crystal & space group & case & theory & result & expt. \\
\hline
Hf2Ti3B2C3 & Cm & -0.5% biaxial strain parallel to (010) & DFT-PBE & lattice constant a 10.07 angstrom; b 4.572 angstrom; c-axis lattice parameter 7.145 angstrom; density 7.935 g/cm3; mean nearest-neighbor separation 2.198 angstrom; shortest C–neighbor distance in the first coordination shell 2.124 angstrom & - \\
AgSbPCl & Pm & under an applied pressure of 1.5 GPa & DFT-PBE & lattice constant a 3.812 angstrom; b 4.031 angstrom; c-axis lattice parameter 11.53 angstrom; density 5.626 g/cm3; mean nearest-neighbor separation 2.637 angstrom & - \\
Al6SiGe & P-6m2 & +3% uniaxial strain along [1-100] & DFT-PBE & lattice constant a 5.798 angstrom; c-axis lattice parameter 4.719 angstrom; density 3.244 g/cm3; mean nearest-neighbor separation 2.798 angstrom; shortest Ge–neighbor distance in the first coordination shell 2.809 angstrom; distance from germanium to the furthest atom in its first coordination sphere 2.925 angstrom & - \\
RuNbN2 & P3m1 & under an applied pressure of 9 GPa & DFT-PBE & lattice constant a 3.243 angstrom; c-axis lattice parameter 5.331 angstrom; density 7.594 g/cm3; mean nearest-neighbor separation 1.969 angstrom; shortest N–neighbor distance in the first coordination shell 1.891 angstrom; distance from nitrogen to the furthest atom in its first coordination sphere 2.110 angstrom & - \\
FeCo3Ge2O8 & C2/m & - & PBE+U & lattice constant a 10.45 angstrom; b 11.95 angstrom; c-axis lattice parameter 5.952 angstrom; conventional-cell β 124.7 deg & - \\
Cd4HgTe5 & R3m & +1.6% biaxial strain parallel to (0001) & DFT-PBEsol & lattice constant a 4.672 angstrom; c-axis lattice parameter 55.47 angstrom; density 6.122 g/cm3; mean nearest-neighbor separation 2.820 angstrom; shortest Cd–neighbor distance in the first coordination shell 2.816 angstrom; distance from cadmium to the furthest atom in its first coordination sphere 2.836 angstrom & - \\
MnFeAs & P4/nmm & - & DFT-PBEsol & lattice constant a 3.657 angstrom; c-axis lattice parameter 5.769 angstrom; density 7.995 g/cm3; mean nearest-neighbor separation 2.366 angstrom; shortest Fe–neighbor distance in the first coordination shell 2.338 angstrom; distance from iron to the furthest atom in its first coordination sphere 2.631 angstrom & a = 3.743, c = 5.995 Å (diffraction) \\
Ti2IrCo2Al & Amm2 & +1.5% biaxial strain parallel to (100) & DFT-PBEsol & lattice constant a 3.795 angstrom; b 3.819 angstrom; c-axis lattice parameter 11.00 angstrom; density 9.015 g/cm3; mean nearest-neighbor separation 2.534 angstrom; shortest Al–neighbor distance in the first coordination shell 2.563 angstrom & - \\
CaCoNiAs2 & I-4m2 & -1% biaxial strain parallel to (110) & DFT-PBEsol & lattice constant a 3.997 angstrom; c-axis lattice parameter 9.915 angstrom; density 6.451 g/cm3; mean nearest-neighbor separation 2.469 angstrom; shortest Ni–neighbor distance in the first coordination shell 2.316 angstrom; distance from nickel to the furthest atom in its first coordination sphere 2.316 angstrom & - \\
Al2NP & P-6m2 & - & r2SCAN+D3(BJ) & lattice constant a 3.586 angstrom; c-axis lattice parameter 7.385 angstrom; density 1.998 g/cm3; mean nearest-neighbor separation 2.070 angstrom & - \\
HfMoN2 & P-6m2 & -1.6% uniaxial strain parallel to [1-100] & DFT-PBEsol & lattice constant a 3.573 angstrom; c-axis lattice parameter 4.387 angstrom; density 10.21 g/cm3; mean nearest-neighbor separation 2.072 angstrom; shortest Hf–neighbor distance in the first coordination shell 2.074 angstrom; distance from hafnium to the furthest atom in its first coordination sphere 2.194 angstrom & - \\
HfTiS2Se2 & - & sheet, +0.8% uniaxial strain along a shortest lattice vector & DFT-PBE & lattice constant a 3.630 angstrom; b 6.219 angstrom; mean nearest-neighbor separation 2.511 angstrom; separation of the outermost nuclei along the surface normal 3.017 angstrom; shortest Se–neighbor distance in the first coordination shell 2.570 angstrom; distance from selenium to the furthest atom in its first coordination sphere 2.689 angstrom & - \\
La4CuAlO8 & C2/m & -1.2% biaxial strain in the (010) plane & DFT-PBEsol & lattice constant a 12.34 angstrom; b 5.403 angstrom; c-axis lattice parameter 5.535 angstrom; density 6.968 g/cm3; mean nearest-neighbor separation 2.080 angstrom; shortest Al–neighbor distance in the first coordination shell 1.827 angstrom & - \\
CdHgZn2S4 & Cm & -2% biaxial strain parallel to (100) & DFT-PBEsol & lattice constant a 13.47 angstrom; b 3.871 angstrom; c-axis lattice parameter 6.694 angstrom; density 5.519 g/cm3; mean nearest-neighbor separation 2.358 angstrom; shortest Hg–neighbor distance in the first coordination shell 2.487 angstrom & - \\
MoSeTe & P-6m2 & - & rev-vdW-DF2 & lattice constant a 3.416 angstrom; c-axis lattice parameter 13.55 angstrom; density 7.336 g/cm3; mean nearest-neighbor separation 2.639 angstrom & - \\
PbCdSe2 & Cm & - & rev-vdW-DF2 & lattice constant a 12.06 angstrom; b 4.095 angstrom; c-axis lattice parameter 4.320 angstrom; density 7.431 g/cm3; mean nearest-neighbor separation 2.795 angstrom; conventional-cell β 90.30 deg & - \\